DFT results

compound & symmetry & system & method & remark & result & measured \\
\hline
hexagonal LuLaO₃ & P-6m2 & - & r²SCAN & without LO-TO splitting & highest-frequency Γ mode without LO–TO splitting 633 cm-1 & - \\
Zn5S2Te3 & I-4m2 & - & PBEsol & - & elastic constant C13 47.71 GPa; elastic constant C33 77.73 GPa; elastic constant C44 35.20 GPa; ν_H 0.304; v_L (polycrystal) 4.231 km/s; aggregate shear-wave velocity V_S 2.246 km/s & - \\
AgCN & P6mm & - & rev-vdW-DF2 & - & hole conductivity effective mass (directional harmonic mean) 1.339 m₀; elastic constant C11 19.64 GPa; elastic constant C12 5.78 GPa; elastic constant C13 4.07 GPa; elastic constant C33 490.5 GPa & - \\
Ti2CSi & P63/mmc & - & mBEEF & - & volume per atom 13 Å3/atom & - \\
rhombohedral ordered Cd₀.₈Hg₀.₂Te & R3m & - & MS-B86bl & - & hole conductivity effective mass (directional harmonic mean) 0.089 m₀ & - \\
rhombohedral ZnCdLi₂As₂ & R3m & - & rSCAN & - & calculated minimum vertical band gap 0.636 eV & - \\
triclinic Hg₃As₂Cl₂ & P-1 & - & r2SCAN+D3(BJ)-ATM+SOC & - & volume per atom 29 Å3/atom & - \\
rhombohedral IrV₃GeSi₃ & R3 & - & PBEsol & without LO-TO splitting & highest-frequency Γ mode without LO–TO splitting 441 cm-1 & - \\
γ-Mg₂GeO₄ & - & +3% uniaxial strain along [001], other dimensions held & HISS & - & calculated minimum vertical band gap 6.351 eV; strain energy per atom 8.154 meV atom⁻¹; uniaxial normal stress (compression negative) 8.519 GPa & Mg2GeO4 (spinel, Fd-3m): optical gap 5.1 eV (film, spectroscopic ellipsometry) \\
tetragonal GaRu₂YSi & I4mm & - & r²SCAN & - & volumetric mass density 7.506 g cm⁻³; nearest-neighbor distance averaged over all atoms 2.522 Å; a 4.263 Å; cell length c 9.469 Å; average distance from the Ga site to its 5 nearest neighbors 2.479 Å & - \\
hexagonal ordered In₀.₂₅Al₀.₇₅S & P6₃mc & - & HSE06+D3(BJ) & - & formation enthalpy -0.9 eV/atom & - \\
rhombohedral Sn₃Ni₂Cu₄Sb₃ & R32 & +3% biaxial strain in the (11-20) plane & r²SCAN & - & cell length c 15.56 Å; volumetric mass density 8.071 g cm⁻³; nearest-neighbor distance averaged over all atoms 2.597 Å; distance from tin to the closest atom in its first coordination shell 2.659 Å; maximum first-shell bond length around tin 2.747 Å; strain along the (11-20) plane normal -2.909 % & - \\
rhombohedral MgBa₄Te₅ & R-3m & - & PBEsol & - & calculated minimum vertical band gap 1.828 eV & - \\
r-BN & R3m & +1% biaxial strain in the (0001) plane & LDA & - & volume per atom 9 Å3/atom & unstrained BN (F-43m): volume 5.91 Å³/atom (diffraction) \\
tetragonal AlCu₂Ag & I4/mmm & - & r²SCAN & - & ab-plane electron-phonon resistivity at room temperature 4.748 uOhm cm; phonon-induced electrical resistivity in the c direction at room temperature 5.701 uOhm cm; electron-phonon coupling constant λ 0.343; electron MFP at room temperature 16.05 nm & - \\
B1 BeTe & - & - & MGGAC & - & density of states within about 0.2 eV of the Fermi energy 0.185 states/eV per atom; mean carrier speed at the Fermi energy 5.729 10⁵ m/s & - \\
TaNb2N3 & P31m & - & r²SCAN & - & density of states within about 0.4 eV of the Fermi energy 0.295 states/eV per atom & - \\
rock-salt CdS & Fm-3m & +0.5% uniaxial strain along [111] & PBEsol on HSE06 bands + spin-orbit coupling & - & isotropic average of the electron mobility at room temperature 194.9 cm²/(V s); electron mobility μ_e in the loading direction at room temperature 195.5 cm²/(V s); mean transverse electron mobility (⊥ to the loading axis, 300 K) 194.5 cm²/(V s) & unstrained CdS (P63mc): electron mobility 300 cm²/(V s) (298 K) \\
orthorhombic Mg₂CaSeS₂ & Immm & - & ωB97X & - & calculated electronic band gap 8.4 eV & - \\
orthorhombic NiIrMo₂ & Cmmm & - & MACE-MPA-0 (machine-learned potential) & without LO-TO splitting & highest-frequency Γ mode without LO–TO splitting 193 cm-1 & - \\
orthorhombic PdSr₃As₄ & Immm & +1.2% biaxial strain in the (001) plane & HSE12s & - & volume per atom 28 Å3/atom & - \\
Y3IrNi2 & P4/mmm & - & BEEF-vdW & - & volume per atom 20 Å3/atom & - \\
CaF2-type CoSi₂ & - & +1% biaxial strain in the (111) plane & r²SCAN & - & ab-plane electron-phonon resistivity at room temperature 9.486 uOhm cm; phonon-induced electrical resistivity in the c direction at room temperature 9.416 uOhm cm; electron-phonon coupling constant λ 0.401; electron MFP at room temperature 10.59 nm & unstrained CoSi2 (Fm-3m): resistivity 17.2 μΩ cm (single crystal, 298 K, high residual resistivity from defects); unstrained CoSi2 (fluorite, Fm-3m): resistivity 15 μΩ cm (298 K, approximate) \\
orthorhombic AlGaHgSc & Pmmm & - & HSE06 & - & volume per atom 19 Å3/atom & - \\